## intermetallic CrCuAl (space group P4/nmm, no. 129)
DFT (PBEsol) results
average volume per atom: 12.2 Å^3/atom

## Cs₂Ag₂HfSe₄ (cesium silver hafnium selenide) (space group C222, no. 21)
DFT (r2SCAN) results
unit-cell edge length a: 6.336 Å
b: 14.49 Å
c: 6.317 Å

## intermetallic Nb₂MoNi (space group P4/mmm, no. 123), Ta on the Nb site, substitution level 1/16
DFT (r2SCAN) results
unit-cell edge length a: 3.217 Å
c: 6.018 Å
doped-site bond distance d_avg, averaged over the 14 nearest neighbours: 2.862 Å
ΔV_atom/V_atom: 0.212 %

## P₂S₅ (space group C2/c, no. 15)
HSE06+D3 results
theoretical largest gap near EF: 2.769 eV
theoretical energy gap between occupied and unoccupied states: 2.769 eV

## Ca4SnP (space group P4/mmm)
rev-vdW-DF2 results
DOS near EF (about ±0.4 eV): 0.386 states/eV per atom

## InNbO₄ (indium niobium oxide) (space group C2/m, no. 12), Cd on the In site, substitution level 1/6
DFT (r2SCAN) results
ΔE_sub: 3.42 eV

## Rb₂RuCl₄Br₂ (space group I4/mmm, no. 139)
AM05 results
ΔEf: -1.30 eV atom⁻¹

## SnTe (tin telluride) (space group Pnma, no. 62)
DFT (r2SCAN) results
theoretical minimum direct band gap: 0.771 eV
expt.: SnTe (Fm-3m): band gap = 0.2 eV

## orthorhombic Ba₂In₂O₅, S on the O site (site 2 of 3), substitution level 1/20
hybrid DFT (HSE06) results
unit-cell edge length a: 16.33 Å
b: 6.333 Å
c: 6.110 Å
doped-site bond distance d_avg, averaged over the 2 nearest neighbours: 2.428 Å
ΔV_atom/V_atom: 3.526 %

## intermetallic SrAg₂Zn (space group R3m, no. 160), neutral interstitial Ag, 32-atom supercell
r²SCAN+D3(BJ) results
DOS near EF (about ±0.4 eV): 0.409 states/eV per atom

## intermetallic Ti₆CuGa₂ (space group P6̄2m, no. 189)
DFT (PBEsol) results
ΔEf: -0.28 eV atom⁻¹

## ordered Sn₀.₇₅Ge₀.₂₅SSe (space group Pm, no. 6), nanosheet, 1L
HSEsol results
theoretical band-gap energy: 1.20 eV

## CoNiAs (cobalt nickel arsenide) (space group Pnma, no. 62), (010) surface plane, thickness t = 7.0 Å
hybrid DFT (HSE06) results
DOS near EF (about ±0.2 eV): 0.306 states/eV per atom

## Mg₂MnIr₅B₂ (magnesium manganese iridium boride) (space group P4/mbm, no. 127), Cu on the Ir site (4-fold site), substitution level 1/20
hybrid DFT (HSE06) results
remark: not the ground state; doubtful
total spin moment ms of the cell: 15.74 μB

## intermetallic TiV₄Pt₅ (110) (space group P4/mmm, no. 123), thickness t = 7.6 Å
hybrid DFT (HSE06) results
remark: doubtful: it includes the strain energy of another functional's geometry
surface energy per unit area: 2.78 J m-2

## ordered Ba₀.₅Sr₁.₅ZrS₂Te₂ (space group Amm2, no. 38)
PET-OMat-S+D3(BJ) (machine-learned potential) results
ΔEf: -1.72 eV atom⁻¹

## BaPd8P2 (space group C2/m), (001) surface, 15.0 Å film
hybrid DFT (HSE06) results
remark: doubtful: it includes the strain energy of another functional's geometry
surface energy per unit area: 1.03 J m-2

## intermetallic Ru₅Rh₃Pt₂ (space group P3m1, no. 156)
DFT (PBEsol) results
elastic constant C33: 539.2 GPa
elastic constant C44: 88.67 GPa
isotropic Poisson ratio (VRH): 0.318

## HfNb₃CN₂ (space group C2, no. 5), Si on the C site, substitution level 1/5
DFT (PBEsol) results
DOS near EF (about ±0.4 eV): 0.420 states/eV per atom

## Ti3TaN (space group Pm-3m), S substituting for N, 1 in 8
hybrid DFT (HSE06) results
ΔE_sub: 1.70 eV

## intermetallic FePt₂Ni₈ (100) (space group C2/m, no. 12), thickness t = 18.5 Å
MACE-MPA-0 (machine-learned potential) results
surface energy per unit area: 2.30 J m-2

## Sc₄O (scandium oxide) (space group Cmce, no. 64)
MACE-MPA-0 (machine-learned potential) results
lowest optical phonon frequency at Γ (imaginary shown as negative): 107.0 cm^-1

## Ti₆WO₁₂ (titanium tungsten oxide) (space group R3̄, no. 148)
hybrid DFT (HSE06) results
largest local spin magnetic moment μ_spin: 1.015 μB

## K₃NbSe₂Te₂ (110) (space group Fmm2, no. 42), thickness t = 20.2 Å
DFT (PBEsol) results
CBM depth below vacuum: 3.84 eV

## SrNbO₃ (strontium niobium oxide) (space group R3̄c, no. 167), neutral Sr monovacancy, 40 atoms per supercell, pure elements as reference
DFT (r2SCAN) results
remark: doubtful
formation energy: 2.05 eV

## intermetallic SrZn₂ (space group P6₃/mmc, no. 194), Cd on the Zn site (6-fold site), substitution level 1/24
DFT (r2SCAN) results
DOS near EF (about ±0.4 eV): 0.488 states/eV per atom

## intermetallic MnCoPt₂Ni₂ (space group P2/m, no. 10)
hybrid DFT (HSE06) results
remark: doubtful: it includes the strain energy of another functional's geometry
ΔEf: -0.40 eV atom⁻¹

## CaPb₄S₅ (calcium lead sulfide) (space group Immm, no. 71), (100) surface plane, thickness t = 8.3 Å
HSEsol results
theoretical minimum direct band gap: 2.293 eV

## Sc2MoGa5 (space group I4mm)
HSE03 results
DOS near EF (about ±0.2 eV): 0.373 states/eV per atom

## intermetallic Y₂Pt₂Sn (space group P4/mbm, no. 127), Fe on the Pt site, substitution level 1/12
BEEF-vdW results
remark: doubtful: it includes the strain energy of another functional's geometry
ΔE_sub: 2.59 eV

## Ga₆Te₄SeS (space group Cm, no. 8)
r²SCAN+D4 results
conduction-band effective mass: 0.33 mₑ

## ilmenite-type ZnSnO₃, C on the Zn site, substitution level 1/8
PBE0 results
theoretical energy gap between occupied and unoccupied states: 2.241 eV